Computed values

CsCl-type RhGa was studied in DFT (r2SCAN), where its lattice constant a equals 3.006 Å. Measurements on it find a = 3.003 Å (diffraction). Within BLYP, CsTi3Bi5 (P6/mmm) is found to have an isotropic shear modulus of 8.29 GPa, an isotropic Young's modulus of 21.6 GPa, an isotropic Poisson's ratio of 0.305, an elastic constant C11 of 56.9 GPa, an elastic constant C12 of 25.9 GPa and an elastic constant C13 of 7.2 GPa. zircon (ZrSiO4) (using the r²SCAN-relaxed structure) was studied in evGW0, where its calculated band gap equals 7.7 eV. Measurements on ZrSiO4 (I41/amd) find a band gap of 6.5 eV (body-centred tetragonal, approximate). LiYbW2O8 (P2/c) was studied in r2SCAN+D4, where its spin moment of Yb equals 0.94 μB.